Calculated properties

Q: What does r²SCAN+rVV10 give for rhombohedral MnVSe₃F in R3̄m, rhombohedral (remark: the magnetic order is undecided)?
A: The net moment is 0.85 μB per atom.

Q: What does HSE give for monoclinic AgZn₂(PO₄)₂ in P2₁/c, monoclinic?
A: The calculated band gap is 2.04 eV.

Q: What does r²SCAN+rVV10 give for the (011̄2) facet of rhombohedral BiMoO₃ in R3c, rhombohedral?
A: The surface energy is 1.01 J/m².

Q: What does r²SCAN+rVV10 give for monoclinic ordered Mg₀.₂₅Hg₀.₇₅O in C2/m, monoclinic?
A: The volume is 14.3 Å³ per atom.

Task: estimate the r²SCAN result for monoclinic Ge₅OSe₄ in P2₁/c, monoclinic.
Answer: energy of formation -0.40 eV per atom

Task: estimate the r²SCAN+U result for monoclinic La₂VO₅ in P2₁/m, monoclinic.
Answer: volume 15.4 Å³ per atom

Task: estimate the r²SCAN result for the (331) surface of LiBa2BrO6 in Fm-3m (remark: may be polar).
Answer: surface energy 0.93 J/m²

Task: estimate the r²SCAN+rVV10 result for In2RuMoSe6 in P1.
Answer: energy of formation -0.59 eV per atom

In experiments on B (R-3m), the volume is 7.32 Å³/atom (diffraction).
Task: estimate the r²SCAN result for α-rhombohedral B.
Answer: volume 7.2 Å³ per atom

Task: estimate the r²SCAN result for Fe3Co2 in I4/mmm.
Answer: volume 11.5 Å³ per atom

Task: estimate the r²SCAN result for BaSrHf2N4 in P21/m.
Answer: energy above competing phases 1 meV/atom

Task: estimate the r²SCAN result for orthorhombic V₁₂Fe₅B₂ in Amm2, orthorhombic.
Answer: calculated band gap 0.00 eV